Calculated properties

PBEsol predicts that ZrHfBa2O6 in Fm-3m (+1% biaxial (001) strain at constant perpendicular cell length) has a mean electron effective mass of 0.48 electron masses.

PBE predicts that Ge3Sn in P-4m2 has a density of states within about 0.2 eV of the Fermi level of 0.064 states/eV per atom, a shear modulus (Hill average) of 33.97 GPa, a Young's modulus (Hill average) of 83.65 GPa, an elastic constant C11 of 100.1 GPa, an elastic constant C12 of 20.04 GPa and an elastic constant C13 of 35.19 GPa.

SevenNet-l3i5 (machine-learned potential) predicts that AsTaO4 in Cmmm has a formation energy of -1.93 eV per atom.

PBEsol predicts that Ti6IrPd in P-6m2 has a volume of 15.6 Å³ per atom.

r2SCAN predicts that B2 rhodium aluminide in Pm-3m has a bulk modulus of 216 GPa.

PBE predicts that Ni3PtSi4 in Pm (+2.25% shear strain between [100] and [010]) has a density of states within about 0.2 eV of the Fermi level of 0.307 states/eV per atom, an energy relative to the unstrained cell of 2.203 meV/atom and a shear stress of 2.387 GPa.

PBE gives Zn5CdO6 in Cm (+1.6% biaxial strain parallel to (100)) a volume of 13.2 Å³ per atom.

rSCAN predicts that Ni4CoSi10 in I4/m has a density of states within about 0.4 eV of the Fermi level of 0.200 states/eV per atom.

In the lab, unstrained Li3Sb (β, Fm-3m) shows a band gap of 1.25 eV. GW (G0W0 from PBEsol) gives beta-lithium antimonide (-1.2% biaxial strain parallel to (111)) a computed band gap of 1.31 eV.

PBEsol gives lithium aluminum nitride in I4_1/amd (remark: without LO-TO splitting) a highest zone-center phonon frequency of 975 cm⁻¹.

PBE gives ordered Sn0.25Si0.25Ge0.5 in R3m (+3% biaxial (0001) strain at constant perpendicular cell length) a computed band gap of 0.00 eV.

PBE predicts that ordered WS1.5Te0.5 in Pmc2_1 (-1.2% [100] uniaxial strain) (remark: doubtful) has a mean electron effective mass of 0.56 electron masses.

r2SCAN predicts that Al2NP in P-4m2 has a bulk modulus of 133 GPa.

PBEsol+D3(BJ) predicts that zinc selenide (+2% biaxial strain parallel to (111)) has an energy relative to the unstrained cell of 6.239 meV/atom and a mean in-plane stress, positive in tension of 2.258 GPa.

PBE gives SnZrMg2O6 in P4/mmm a density of 4.382 g/cm³, a mean distance to the nearest neighbour of 2.192 Å, a lattice constant a of 5.734 Å, a lattice constant c of 4.087 Å and a mean distance from the Mg site to its 12 nearest neighbours of 2.875 Å.

PBEsol predicts that NbLaPb2O6 in Fm-3m (at the lattice parameters of Ba2LaNbO6) has a computed smallest direct gap of 1.590 eV.

Experiment gives CoAl (Pm-3m) a formation enthalpy of -26.4 kcal/mol (298 K). PBEsol gives B2 cobalt aluminide in Pm-3m a formation energy of -0.61 eV per atom.

PBEsol predicts that VWNbSi6 in Fmm2 has a density of states within about 0.2 eV of the Fermi level of 0.320 states/eV per atom.

vdW-DF2 gives Mo2W2S7Se in Pm (remark: doubtful: it includes the strain energy of another functional's geometry) a formation energy of -0.90 eV per atom.

PBE0@PBE predicts that Ga3PAs2 in Cm (Cm order with 44% unlike pairs) has a computed band gap of 2.26 eV.

When Sn2V (Fddd) is measured, a = 5.485, b = 9.488, c = 18.667 Å (diffraction, on the paper's own axes). PBEsol predicts that Sn2V in Fddd (+0.8% [010] uniaxial strain) has a lattice constant a of 5.431 Å, a lattice constant b of 9.429 Å, a lattice constant c of 18.48 Å, a density of 8.097 g/cm³, a mean distance to the nearest neighbour of 2.764 Å and a shortest distance from Sn to its first shell of neighbours of 2.758 Å.

PET-OMat-S (machine-learned potential) gives Ti2Mo2CN3 in P3m1 a volume of 10.1 Å³ per atom.

PBEsol+D3 predicts that CaCdI4 in C2/m (remark: without LO-TO splitting) has a highest zone-center phonon frequency of 220 cm⁻¹.

When Bi (R-3m) is measured, the volume is 35.38 Å³/atom (diffraction). optB88-vdW predicts that rhombohedral bismuth has a volume of 37.2 Å³ per atom.

PBE gives ordered Ta0.5Nb0.5Se4 in P422 (+0.8% biaxial strain parallel to (001)) a strain normal to the (001) plane of -0.167 %.

PBEsol predicts that GaLu3O6 in Cm has a volume of 13.2 Å³ per atom.

PBE gives Ti4C3N in R-3m (-3% biaxial (0001) strain at constant perpendicular cell length) a density of states within about 0.2 eV of the Fermi level of 0.224 states/eV per atom, an energy relative to the unstrained cell of 39.06 meV/atom and a mean in-plane stress, positive in tension of -21.90 GPa.

MACE-MPA-0 (machine-learned potential) predicts that CoFeB2 in I-4m2 (+2% [100] uniaxial strain) has an energy relative to the unstrained cell of 1.992 meV/atom and a uniaxial stress, positive in tension of 4.092 GPa.

HSE06 predicts that WSrBa2O6 in R-3 has a computed band gap of 4.46 eV.

PBE gives TaPbSbO6 in F-43m (remark: doubtful) a hole mass (harmonic mean over directions) of 1.726 m_e.

r2SCAN predicts that Zr2N2S in P6_3/mmc (-1.5% [1-100] uniaxial strain) has a hole mass (harmonic mean over directions) of 0.478 m_e, an energy relative to the unstrained cell of 2.001 meV/atom and a uniaxial stress, positive in tension of -2.904 GPa.

r²SCAN+D3(BJ) predicts that SnCdO2 in P4mm has a mean electron effective mass of 0.37 electron masses.